| Crystal | Space group | Method | Result | measured |
|---|---|---|---|---|
| Al3GaAs4 | P-43m, No. 215 | PBE | density 3.947 g cm⁻³; average nearest-neighbour interatomic distance 2.485 angstrom; a-axis lattice constant 5.743 angstrom; mean separation ⟨d⟩ between gallium and its 4 closest neighbors 2.500 angstrom; mean separation ⟨d⟩ between aluminum and its 4 closest neighbors 2.483 angstrom | - |
| CaMg7O2F12 | Pm, No. 6 | PBEsol | density 3.257 g cm⁻³; average nearest-neighbour interatomic distance 2.010 angstrom; a-axis lattice constant 4.926 angstrom; unit cell dimension b 6.844 angstrom; c 7.124 angstrom; β (conventional cell) 93.36 ° | - |
| Ba2HFCl2 | P-4m2 | PBE | density 4.222 g cm⁻³; average nearest-neighbour interatomic distance 2.868 angstrom; mean separation ⟨d⟩ between fluorine and its 4 closest neighbors 2.677 angstrom; mean separation ⟨d⟩ between hydrogen and its 4 closest neighbors 2.677 angstrom | - |
| Ag6Al5InO12 | P-31m, No. 162 | PBEsol | density 6.549 g cm⁻³; average nearest-neighbour interatomic distance 1.976 angstrom; a-axis lattice constant 5.104 angstrom; c 12.24 angstrom; mean separation ⟨d⟩ between indium and its 6 closest neighbors 2.138 angstrom; mean separation ⟨d⟩ between aluminum and its 6 closest neighbors 1.932 angstrom | - |
| Al2In4P2As3Sb | P1, No. 1 | r2SCAN | density 4.815 g cm⁻³; average nearest-neighbour interatomic distance 2.494 angstrom; a-axis lattice constant 6.909 angstrom; unit cell dimension b 7.280 angstrom; c 7.288 angstrom; mean separation ⟨d⟩ between aluminum and its 4 closest neighbors 2.457 angstrom | - |
| SnPbSi3Ge5 | P1, No. 1 | r2SCAN | density 5.280 g cm⁻³; average nearest-neighbour interatomic distance 2.457 angstrom; a-axis lattice constant 5.805 angstrom; unit cell dimension b 7.075 angstrom; c 7.112 angstrom; mean separation ⟨d⟩ between tin and its 4 closest neighbors 2.634 angstrom | - |
| Fe2SnSi | P-6m2, No. 187 | PBEsol | density 7.223 g cm⁻³; average nearest-neighbour interatomic distance 2.444 angstrom; a-axis lattice constant 5.016 angstrom; c 8.182 angstrom; mean separation ⟨d⟩ between silicon and its 6 closest neighbors 2.480 angstrom | - |
| ScInSiGeO7 | P1, No. 1 | PBE | density 4.456 g cm⁻³; average nearest-neighbour interatomic distance 1.769 angstrom; a-axis lattice constant 4.872 angstrom; unit cell dimension b 5.505 angstrom; c 5.509 angstrom; mean separation ⟨d⟩ between silicon and its 4 closest neighbors 1.650 angstrom | - |
| Al2InGa3Sb6 | C2, No. 5 | PBEsol | density 6.534 g cm⁻³; average nearest-neighbour interatomic distance 2.816 angstrom; a-axis lattice constant 3.135 angstrom; unit cell dimension b 23.23 angstrom; c 7.738 angstrom; β (conventional cell) 90.14 ° | - |
| LaNi2Pt3 | Cmmm, No. 65 | PBE | density 13.48 g cm⁻³; average nearest-neighbour interatomic distance 2.669 angstrom; a-axis lattice constant 5.138 angstrom; unit cell dimension b 9.463 angstrom; c 4.262 angstrom; mean separation ⟨d⟩ between nickel and its 6 closest neighbors 2.574 angstrom | - |
| FeNi | Pm-3m | PBEsol | density 8.618 g cm⁻³; average nearest-neighbour interatomic distance 2.429 angstrom; mean separation ⟨d⟩ between iron and its 8 closest neighbors 2.429 angstrom; mean separation ⟨d⟩ between nickel and its 8 closest neighbors 2.429 angstrom | FeNi (tetrataenite, P4/mmm): density = 8.28 g/cm³ |
| NbWC2 | P4/mmm, No. 123 | PBEsol | density 11.78 g cm⁻³; average nearest-neighbour interatomic distance 2.195 angstrom; mean separation ⟨d⟩ between niobium and its 6 closest neighbors 2.197 angstrom; mean separation ⟨d⟩ between tungsten and its 6 closest neighbors 2.197 angstrom | - |
| LiAgMgC2O6 | P1, No. 1 | PBEsol | density 3.814 g cm⁻³; average nearest-neighbour interatomic distance 1.519 angstrom; mean separation ⟨d⟩ between silver and its 3 closest neighbors 2.304 angstrom; mean separation ⟨d⟩ between lithium and its 3 closest neighbors 2.000 angstrom | - |
| Zn3CdO4 | P-43m, No. 215 | PBE | density 5.750 g cm⁻³; average nearest-neighbour interatomic distance 2.040 angstrom; a-axis lattice constant 4.756 angstrom; mean separation ⟨d⟩ between zinc and its 4 closest neighbors 2.017 angstrom; mean separation ⟨d⟩ between cadmium and its 4 closest neighbors 2.201 angstrom | - |
| ZrAsPS6 | Pm, No. 6 | PBE | density 2.639 g cm⁻³; average nearest-neighbour interatomic distance 2.155 angstrom; a-axis lattice constant 7.144 angstrom; unit cell dimension b 9.595 angstrom; c 7.149 angstrom; β (conventional cell) 90.09 ° | - |
| ilmenite ZnSnO3 | - | PBE | density 6.516 g cm⁻³; average nearest-neighbour interatomic distance 2.055 angstrom; a-axis lattice constant 5.361 angstrom; c 14.26 angstrom; mean separation ⟨d⟩ between tin and its 6 closest neighbors 2.101 angstrom | a = 5.284, c = 14.091 Å (powder, X-ray diffraction) |